PBE run on In3Ga2P4As (11-20) (R3m, rhombohedral), d_slab = 8.2 Å finished: mean distance to the closest neighbouring atom = 2.451 Å, film thickness (nucleus to nucleus) = 6.865 Å, shortest interatomic distance = 2.345 Å
optB86b-vdW run on Sc4AlN5 (100) (C2/m, monoclinic), d_slab = 13.5 Å (remark: doubtful: it includes the strain energy of another functional's geometry) finished: surface energy = 3.81 J/m²
PBE run on GeSi3O8 (Immm) finished: calculated E_g^dir = 3.519 eV
LDA run on W, (110) thin film, thickness ≈ 9 Å, Ta substituted for the outermost W finished: near-Fermi-level density of states (DOS, window half-width ≈ 0.2 eV) = 0.608 states/eV per atom
PBEsol run on In (001) (I-43d, cubic), d_slab = 5.6 Å finished: calculated bandgap = 0.00 eV; vs experimental value: bulk In (I4/mmm): band gap = 0 eV (a metal, no gap)
HSE06@PBE run on PAsO4, sheet finished: calculated widest DOS gap near the Fermi level E_F = 6.182 eV, calculated gap between the highest occupied and lowest unoccupied levels = 6.182 eV
r2SCAN run on Ge2SiN4 (I-42d, tetragonal) finished: calculated widest DOS gap near the Fermi level E_F = 3.128 eV, calculated gap between the highest occupied and lowest unoccupied levels = 3.128 eV
r2SCAN run on WMo, (001) thin film, parent-cubic {110} orientation, thickness of about 9 Å, with replacement of the outermost molybdenum by tantalum finished: E_vac − E_F = 4.81 eV
RPBE+D3 run on SiSeS (Ima2, orthorhombic) finished: calculated bandgap = 2.08 eV
PBE run on InGaB2N4 (Pm, monoclinic) finished: atomic volume = 9.4 Å^3/atom
PBEsol run on Zr2SnGeO8 (I-42m, tetragonal) finished: density = 6.379 g/cm³, mean distance to the closest neighbouring atom = 1.949 Å, lattice parameter a = 5.003 Å, c = 10.44 Å, mean bond length at the Zr site for 4-fold coordination = 2.045 Å, mean bond length at the Sn site for 4-fold coordination = 2.158 Å
PBEsol run on MnFeNi2 (I-4m2), (100) surface, 7.1 Å film finished: net magnetization = 1.96 μ_B/atom
r2SCAN+D3(BJ)-ATM run on Hg4Te3Se (P-43m, cubic) finished: atomic volume = 33.5 Å^3/atom
LDA run on CaPbS2 (R-3m, rhombohedral) (remark: doubtful: it includes the strain energy of another functional's geometry) finished: formation energy from the elements = -1.47 eV/atom
LDA run on B3 ZnO finished: calculated widest DOS gap near the Fermi level E_F = 0.803 eV, calculated gap between the highest occupied and lowest unoccupied levels = 0.803 eV; vs experimental value: band gap = 3.27 eV (zinc blende)
RPBE+D3 run on wurtzite AlAs (11-20), d_slab = 6.0 Å finished: calculated E_g^dir = 1.377 eV; vs experimental value: bulk AlAs (F-43m): smallest direct gap = 3.02 eV (300 K)
HSE06@PBE run on CuPt-ordered GaAlAs2 (11-20), d_slab = 12.2 Å finished: calculated E_g^dir = 1.954 eV
LDA run on ScBSe3 (I-4m2) (remark: doubtful: it includes the strain energy of another functional's geometry) finished: formation energy from the elements = -0.70 eV/atom
PBE run on luzonite-type InGa3P4 (P-43m) finished: atomic volume = 22.2 Å^3/atom
LDA (VWN) run on rutile MgF2 (P42/mnm, tetragonal), neutral magnesium vacancy (V_Mg), 24-atom host supercell (remark: doubtful) finished: net spin magnetisation per cell = 2 Bohr magnetons, largest local magnetic moment (spin contribution) = 0.377 Bohr magnetons
PBE run on In5P2As2Sb (Imm2, orthorhombic) finished: atomic volume = 29.5 Å^3/atom
MACE-MPA-0 (machine-learned potential) run on Ti3Si3N8 (P-6, hexagonal), substitutional antimony on the titanium site (Sb_Ti), 1/6 substitution finished: ΔE_sub = 4.73 eV
SevenNet-l3i5 (machine-learned potential) run on MgZnO2 (P3m1), neutral O vacancy (next to 1 Mg and 3 Zn), 32-atom cell, from the pure elements finished: energy of formation = 4.72 eV
PBEsol run on B2 NiAl (Pm-3m), (110) surface, 12.3 Å film finished: near-Fermi-level density of states (DOS, window half-width ≈ 0.2 eV) = 0.493 states/eV per atom
SevenNet-0+D3(BJ) (machine-learned potential) run on Nb2O5 (Cm, monoclinic) finished: atomic volume = 13.3 Å^3/atom; vs experimental value: Nb2O5 (C2/c): volume = 11.91 Å³/atom (diffraction)
WC run on TaVO5 (Pnma, orthorhombic), substitutional tin on the tantalum site (Sn_Ta), 1/4 substitution (remark: doubtful: the moment doesn't fit the electron count, so bands are partly filled on this k-mesh) finished: net spin magnetisation per cell = 0.625 Bohr magnetons, largest local magnetic moment (spin contribution) = 0.197 Bohr magnetons
PBE run on Ga4AlP5 (Imm2) finished: formation energy from the elements = -0.46 eV/atom
SevenNet-0 (machine-learned potential) run on Mg3Zn2O5 (100) (C2/m, monoclinic), d_slab = 8.7 Å finished: surface energy = 2.27 J/m²
LDA run on Nb8C3N3 (C222, orthorhombic) finished: atomic volume = 11.9 Å^3/atom
r2SCAN+D3(BJ) run on Ga8Te3Se3S2 (Pm, monoclinic) finished: formation energy from the elements = -0.58 eV/atom
PET-OMat-S (machine-learned potential) run on Ge2SeTe (Cm, monoclinic) finished: atomic volume = 26.2 Å^3/atom
PBE run on Mg2CdZn3O6 (P3m1) finished: lattice parameter a = 3.338 Å, c = 16.22 Å